## Fe1 Ru2 Sn1 in Fm-3m, #225
r²SCAN results
largest site-resolved magnetic moment: 3.35 Bohr magnetons
magnetisation μ0M: 0.86 T
spin polarization ratio at the Fermi energy (absolute value): 8 %
experiment: ordered moment = 3.16 μB (for Fe, at 15 K, by neutron diffraction, on a powder), saturation moment per atom = 0.825 μB (Heusler, 77 K, in a field of 7 kOe)

## As1 Mn1 Ni1 in Pnma, #62
PBE results
largest site-resolved magnetic moment: 3.20 Bohr magnetons
magnetisation μ0M: 0.00 T
spin polarization ratio at the Fermi energy (absolute value): 0.0 %
energy of the lowest non-ferromagnetic order relative to the ferromagnetic state: -44.1 meV per magnetic atom

## CrNiSb in F-43m
PBE results
largest site-resolved magnetic moment: 2.90 Bohr magnetons
magnetisation μ0M: 0.70 T
spin polarization ratio at the Fermi energy (absolute value): 81 %
energy of the lowest non-ferromagnetic order relative to the ferromagnetic state: 133 meV per magnetic atom

## Bi1 Gd5 Pd2 in I4/mcm, #140
r²SCAN results
largest site-resolved magnetic moment: 7.39 Bohr magnetons
magnetisation μ0M: 2.13 T
spin polarization ratio at the Fermi energy (absolute value): 40 %
energy of the lowest non-ferromagnetic order relative to the ferromagnetic state: 22 meV per magnetic atom

## CsTiBr3 in Cmcm
r²SCAN results
largest site-resolved magnetic moment: 1.48 Bohr magnetons
magnetisation μ0M: 0.00 T
energy of the lowest non-ferromagnetic order relative to the ferromagnetic state: -159 meV per magnetic atom

## EuAu6Si3 in C2/m
r²SCAN results
largest site-resolved magnetic moment: 6.75 Bohr magnetons
magnetisation μ0M: 0.00 T
spin polarization ratio at the Fermi energy (absolute value): 0.0 %
energy of the lowest non-ferromagnetic order relative to the ferromagnetic state: -1 meV per magnetic atom

## Cu1 Na2 Ni1 O4 in P-1, #2
r2SCAN+U results
largest site-resolved magnetic moment: 1.00 Bohr magnetons
magnetisation μ0M: 0.00 T
energy of the lowest non-ferromagnetic order relative to the ferromagnetic state: -1 meV per magnetic atom

## Cu1 F6 Ni2 in P4_2/mnm, #136
r²SCAN results
largest site-resolved magnetic moment: 1.69 Bohr magnetons
magnetisation μ0M: 0.00 T
energy of the lowest non-ferromagnetic order relative to the ferromagnetic state: -31.5 meV per magnetic atom

## H4 Mg1 Ni4 Pr1 in Pmn2_1, #31
r²SCAN results
remark: 4f moments left out
largest site-resolved magnetic moment: 0.35 Bohr magnetons
magnetisation μ0M: 0.00 T
spin polarization ratio at the Fermi energy (absolute value): 0.0 %
energy of the lowest non-ferromagnetic order relative to the ferromagnetic state: -7 meV per magnetic atom

## NaCo2In9 in P6/mmm
r²SCAN results
remark: the magnetic order is undecided
largest site-resolved magnetic moment: 0.65 Bohr magnetons
magnetisation μ0M: 0.00 T
spin polarization ratio at the Fermi energy (absolute value): 0.0 %
energy of the lowest non-ferromagnetic order relative to the ferromagnetic state: -4 meV per magnetic atom

## CoFeF7 in Imma
r2SCAN+U results
largest site-resolved magnetic moment: 4.04 Bohr magnetons
magnetisation μ0M: 0.00 T
energy of the lowest non-ferromagnetic order relative to the ferromagnetic state: -46 meV per magnetic atom

## Hf1 La2 O6 Ti1 in P2_1/c, #14
r²SCAN results
largest site-resolved magnetic moment: 1.09 Bohr magnetons
magnetisation μ0M: 0.00 T
energy of the lowest non-ferromagnetic order relative to the ferromagnetic state: -20 meV per magnetic atom